Bi1 K1 O6 Ti2 in P1 was studied in DFT (r2SCAN) (remark: without LO-TO splitting), where its highest-frequency Γ mode without LO–TO splitting equals 854 1/cm. K1 O2 Sb1 in C2/c was studied in DFT (r2SCAN) (remark: without LO-TO splitting), where its highest-frequency Γ mode without LO–TO splitting equals 613 1/cm. LiCdVO4 in Cmcm was studied in DFT (r2SCAN) (remark: without LO-TO splitting), where its highest-frequency Γ mode without LO–TO splitting equals 873 1/cm. La2NSeF in P3m1 was studied in DFT (r2SCAN) (remark: without LO-TO splitting), where its highest-frequency Γ mode without LO–TO splitting equals 488 1/cm. Within r2SCAN+rVV10, Hg3(SeO4)(TeO3)2 in P21 (remark: without LO-TO splitting) is found to have a highest-frequency Γ mode without LO–TO splitting of 848 1/cm. Ge1 O6 Se2 in P2₁/c was studied in DFT (r2SCAN) (remark: without LO-TO splitting), where its highest-frequency Γ mode without LO–TO splitting equals 856 1/cm. Within r2SCAN+rVV10, Pd1 S1 Sn1 in Pca2₁ (remark: without LO-TO splitting) is found to have a highest-frequency Γ mode without LO–TO splitting of 322 1/cm. K1 Sc1 Te2 in R3̄m was studied in DFT-PBEsol (remark: without LO-TO splitting), where its highest-frequency Γ mode without LO–TO splitting equals 237 1/cm. Cl2 O1 Ta1 in C2/m was studied in hybrid DFT (HSE06) (remark: without LO-TO splitting), where its highest-frequency Γ mode without LO–TO splitting equals 428 1/cm. K2 O3 Se1 in P3̄ was studied in DFT (r2SCAN) (remark: without LO-TO splitting), where its highest-frequency Γ mode without LO–TO splitting equals 819 1/cm. F7 K3 in C2/m was studied in r2SCAN+rVV10 (remark: without LO-TO splitting), where its highest-frequency Γ mode without LO–TO splitting equals 513 1/cm. NaOH·H2O in Pna21 was studied in DFT (r2SCAN) (remark: without LO-TO splitting), where its highest-frequency Γ mode without LO–TO splitting equals 3612 1/cm. Al1 Co3 O6 in C2/m was studied in DFT (r2SCAN) (remark: without LO-TO splitting), where its highest-frequency Γ mode without LO–TO splitting equals 653 1/cm. Within r2SCAN+rVV10, Cu1 Ge2 P3 in Cc (remark: without LO-TO splitting) is found to have a highest-frequency Γ mode without LO–TO splitting of 403 1/cm. Within hybrid DFT (HSE06), Al1 Cs3 F6 in Fm3̄m (remark: without LO-TO splitting) is found to have a highest-frequency Γ mode without LO–TO splitting of 548 1/cm. As3 Na1 Zn4 in R3̄m was studied in DFT (r2SCAN) (remark: without LO-TO splitting), where its highest-frequency Γ mode without LO–TO splitting equals 240 1/cm. Al1 Mo2 Na1 O8 in C2/c was studied in DFT (r2SCAN) (remark: without LO-TO splitting), where its highest-frequency Γ mode without LO–TO splitting equals 990 1/cm. B2 Na1 O6 P1 in P4₃ was studied in DFT (r2SCAN) (remark: without LO-TO splitting), where its highest-frequency Γ mode without LO–TO splitting equals 1356 1/cm. C2 N2 S2 Zn1 in Fdd2 was studied in DFT (r2SCAN) (remark: without LO-TO splitting), where its highest-frequency Γ mode without LO–TO splitting equals 2211 1/cm. Within r2SCAN+rVV10, Al2 S4 Te1 in P4₂/mnm (remark: without LO-TO splitting) is found to have a highest-frequency Γ mode without LO–TO splitting of 519 1/cm. Pb3 Po2 Se1 in P3̄m1 was studied in r2SCAN+rVV10 (remark: without LO-TO splitting), where its highest-frequency Γ mode without LO–TO splitting equals 122 1/cm. Zr(OH)₂F₂·5H₂O in P1̄ was studied in r2SCAN+rVV10 (remark: without LO-TO splitting), where its highest-frequency Γ mode without LO–TO splitting equals 3756 1/cm. Ba1 H1 I1 in P4/nmm was studied in DFT (r2SCAN) (remark: without LO-TO splitting), where its highest-frequency Γ mode without LO–TO splitting equals 811 1/cm. Within r2SCAN+D4, As1 O6 Sc3 in I2₁3 (remark: without LO-TO splitting) is found to have a highest-frequency Γ mode without LO–TO splitting of 684 1/cm. Bi2 Ge1 Te4 in R3̄m was studied in r2SCAN+rVV10 (remark: without LO-TO splitting), where its highest-frequency Γ mode without LO–TO splitting equals 153 1/cm. Measurements on it find a highest zone-centre phonon of 159.8 cm⁻¹ (single crystal, 4 K, Raman scattering). Within DFT (r2SCAN), Rb3TaO4 in Pmmn (remark: without LO-TO splitting) is found to have a highest-frequency Γ mode without LO–TO splitting of 849 1/cm. Within hybrid DFT (HSE06), tetragonal BaCN₂ (remark: without LO-TO splitting) is found to have a highest-frequency Γ mode without LO–TO splitting of 2022 1/cm. As measured, it has a highest zone-centre phonon of 1960 cm⁻¹ (tetragonal, powder, FT-IR). antiperovskite Sr₃GeO in Pnma was studied in r2SCAN+rVV10 (remark: without LO-TO splitting), where its highest-frequency Γ mode without LO–TO splitting equals 371 1/cm. Within DFT-PBEsol, LiCdInS2 in R3m (remark: without LO-TO splitting) is found to have a highest-frequency Γ mode without LO–TO splitting of 297 1/cm. Within DFT (r2SCAN), Sc2Se3 in R-3 (remark: without LO-TO splitting) is found to have a highest-frequency Γ mode without LO–TO splitting of 338 1/cm. Li2Si5O11 in Aem2 was studied in r2SCAN+rVV10 (remark: without LO-TO splitting), where its highest-frequency Γ mode without LO–TO splitting equals 1257 1/cm. Within r2SCAN+rVV10, Na2LiAlF6 in Pna21 (remark: without LO-TO splitting) is found to have a highest-frequency Γ mode without LO–TO splitting of 710 1/cm.